HSE gives tetragonal PdWHf₂ [P4/mmm] (uniaxially strained by +1.5% along [110]) a density of states within about 0.2 eV of the Fermi level of 0.538 states/eV per atom, a mean Fermi velocity of 5.434 10⁵ m/s, an energy relative to the unstrained cell of 2.189 meV/atom and a uniaxial stress, positive in tension of 2.832 GPa.
r²SCAN predicts that orthorhombic In₂AlPd₉ [Immm] has a density of states within about 0.4 eV of the Fermi level of 0.455 states/eV per atom.
HSE predicts that rhombohedral CuPdBa₂ [R3m] has a volume of 38.0 Å³/atom.
GGA-PBEsol predicts that MgCd2Zn2Se5 [Imm2] has a transverse speed of sound in a polycrystal of 1.939 km/s and an elastic Debye temperature of 220.9 K.
LDA predicts that tetragonal Ac₂CdO₄ [I4/mmm] has an energy of formation of -2.81 eV/atom.
GGA-PBEsol predicts that tetragonal Al₅Rh₃Cu₂ [P4/mmm] has an energy of formation of -0.75 eV/atom.
LDA predicts that rhombohedral Pb₂Cs₂O₃ [R3̄m] has an energy of formation of -1.42 eV/atom.
r²SCAN gives monoclinic CuMgKS₂ [P2/c] (pressurized to 4.5 GPa) a calculated band gap of 2.28 eV.
LMBJ gives Lu4InGaN6 [P2/m] (remark: doubtful) a hole mass (harmonic mean over directions) of 0.539 m_e.
rigid-ion Morse (force field) predicts that monoclinic zirconium(IV) oxide (under uniaxial strain of -3.6% in the [010] direction, other dimensions fixed) has an energy relative to the unstrained cell of 22.25 meV/atom and a uniaxial stress, positive in tension of -12.20 GPa.
EV93 gives Ba2SrCl6 [P-62m] a mean electronic relative permittivity of 3.061, a long-wavelength refractive index (mean over directions) of 1.750 and a birefringence (extraordinary less ordinary index) of -0.029.
r²SCAN predicts that cubic SnIrV [F4̄3m] has a lowest optical phonon at the zone centre (negative if imaginary) of 197.2 cm⁻¹, a mean lattice thermal conductivity at 300 K of 14.23 W/(m K) and a mean lattice thermal conductivity at 300 K with a single isotope of each element of 14.41 W/(m K).
GGA-PBEsol gives tetragonal AuHfSc₂ [P4/mmm] a density of 9.427 g/cm³, a mean distance to the nearest neighbour of 2.960 Å, a lattice constant a of 3.220 Å, a lattice constant c of 7.907 Å and a mean distance from the Au site to its 12 nearest neighbours of 3.008 Å.
AM05 gives tetragonal Al₃BN₂P₂ [P4̄m2] (remark: doubtful: the gap is so narrow that the bands may be inverted) a mean electron mass of 0.37 m_e.
GGA-PBEsol gives tetragonal ZnHfAl [I4mm] a resistivity times mean free path, ρλ (mean over directions) of 11.58 10⁻¹⁶ Ω m², a resistivity times mean free path, ρλ (in the basal plane) of 9.280 10⁻¹⁶ Ω m², a resistivity times mean free path, ρλ (along c) of 23.00 10⁻¹⁶ Ω m², a Poisson's ratio (Hill average) of 0.317, a longitudinal speed of sound in a polycrystal of 4.358 km/s and a transverse speed of sound in a polycrystal of 2.255 km/s.
r²SCAN predicts that LaAuZn2Ge [I4mm] has a density of states within about 0.2 eV of the Fermi level of 0.389 states/eV per atom, a Drude plasma energy (mean over directions) of 4.693 eV, a Drude plasma energy (in the basal plane) of 4.809 eV, a Drude plasma energy (along c) of 4.452 eV, a resistivity times mean free path, ρλ (mean over directions) of 15.43 10⁻¹⁶ Ω m² and a resistivity times mean free path, ρλ (in the basal plane) of 14.21 10⁻¹⁶ Ω m².
GGA-PBEsol gives HfRhCo4 [F-43m] (on the lattice of NbRhCo4) a density of states within about 0.2 eV of the Fermi level of 1.292 states/eV per atom, a spin polarisation near the Fermi level of -63.89 % and a largest spin moment on one atom of 1.472 μB.
r²SCAN gives In5GaP4Sb2 [C222] (+1% uniaxial strain along [010], other dimensions held) (remark: without LO-TO splitting) a top optical phonon of 323 cm-1.
r²SCAN+SOC predicts that ZrRhPdPt [Pmmm] has a volume of 15.8 Å³/atom.
r²SCAN predicts that L10 MnIr ([110]–[001] shear strain: +1.8%) has a density of states within about 0.4 eV of the Fermi level of 1.110 states/eV per atom, a highest zone-centre vibration of the computed cell of 253.2 cm⁻¹, a largest spin moment on one atom of 3.434 μB, an energy relative to the unstrained cell of 2.155 meV/atom and a shear stress of 2.784 GPa.
GGA-PBEsol gives monoclinic BiYNa₂Te₃Se [Pm] a volume of 30.0 Å³/atom.
PET-MAD-S 1.6 (machine-learned potential) predicts that rhombohedral AuPd₂RhMg₄ [R3̄m] (uniaxially strained by -1% along [0001]) has a lowest optical phonon at the zone centre (negative if imaginary) of 75.19 cm⁻¹.
TASK predicts that tetragonal lithium aluminum diselenide (LiAlSe₂) [I4̄2d] has a calculated band gap of 4.67 eV. As measured, LiAlSe2 (Pna21) has a band gap of 3.6 eV (powder, optical band gap).
TASK gives rhombohedral InBNAs [R3m] a density of states within about 0.2 eV of the Fermi level of 0.145 states/eV per atom.
GGA-PBEsol gives Au3VSe4 [P-43m] a lowest optical phonon at the zone centre (negative if imaginary) of 32.09 cm⁻¹ and a birefringence (extraordinary less ordinary index) of 0.000.
GW (G0W0 from r²SCAN) gives α-plumbous oxide a calculated smallest direct gap of 2.590 eV. When it is measured, the smallest direct gap is 2.84 eV (300 K, optical absorption).
HISS+SOC predicts that cubic Y₃MgC [Pm3̄m] (remark: without LO-TO splitting) has a top optical phonon of 282 cm-1.
r²SCAN predicts that tetragonal RuCrVTa [P4mm] has a lowest optical phonon at the zone centre (negative if imaginary) of 134.2 cm⁻¹.
GGA-PBEsol gives monoclinic GaMg₂Ge [C2] a volume of 19.6 Å³/atom.
GGA-PBEsol predicts that L12 titanium trialuminide (+1% (001) biaxial strain) has a volume of 15.6 Å³/atom.
DD-RSH-CAM predicts that hexagonal NaRb₂P [P6₃/mmc] (+1.5% (0001) biaxial strain) has a calculated band gap of 1.12 eV.
SevenNet-l3i5 (machine-learned potential) predicts that HfMoSi2C4 [P3m1] has a volume of 12.7 Å³/atom.